Calculated properties

| crystal | symmetry | theory | volume per atom [A^3/atom] | lab value |
|---|---|---|---|---|
| technetium mononitride (TcN) | P4<sub>2</sub>/mmc | GGA-PBE | 11.2 | - |
| Ag<sub>5</sub>(PO<sub>4</sub>)Se | P4/nmm | r²SCAN | 15.7 | - |
| Ag<sub>3</sub>TeI | R3 | r²SCAN | 27.0 | - |
| Co<sub>3</sub>NiB<sub>4</sub> | Pm | r²SCAN | 7.7 | - |
| LiGeBO<sub>4</sub> | I-4 | GGA-PBE | 10.3 | volume = 9.99 Å³/atom (diffraction) |
| BaAu<sub>7</sub>As | Pmmn | r²SCAN | 21.0 | - |
| ScNiH<sub>4</sub> | P4/mmm | r²SCAN | 7.2 | - |
| Ba3In2P4 | C2/c | GGA-PBE | 30.6 | - |